Computed values

SevenNet-l3i5 (machine-learned potential) gives trigonal ordered Sn0.5Si0.5C (space group P3m1) (P3m1 configuration, 38% heteroatomic pairs) an energy relative to the P3m1 order with 25% unlike pairs of 5.470 meV/atom.
MACE-MPA-0 (machine-learned potential) gives rhombohedral ordered MgSn0.5Ge0.5O3 (space group R3) a bulk modulus of 150 GPa.
PBE+D3(BJ) gives orthorhombic Mg7SSe6 (space group Imm2) a volume of 25.9 Å³ per atom.
MACE-MPA-0 (machine-learned potential) gives hieratite (K2SiF6) (under uniaxial strain of +3% in the [111] direction) a volume of 16.2 Å³ per atom. Measurements on unstrained K2SiF6 (Fm-3m) find a volume of 14.47 Å³/atom (diffraction).
PET-OMAD-S (machine-learned potential) gives hexagonal SeMoO6 (space group P6/mmm) a lowest optical phonon at the zone centre (negative if imaginary) of -198.2 cm⁻¹.
HSE06@PBE predicts that cubic perovskite BaZrO3 has a calculated band gap of 4.99 eV. As measured, it has a band gap of 5.0 eV (perovskite, powder, optical spectroscopy).
HSE06@PBE predicts that rhombohedral ordered Mg0.5Cd0.5SnO3 (space group R3) (+1.8% shear, axes [11-20] and [0001]) has a calculated band gap of 3.11 eV.
PBE predicts that trigonal YScInN3 (space group P-3m1) has a volume of 13.1 Å³ per atom.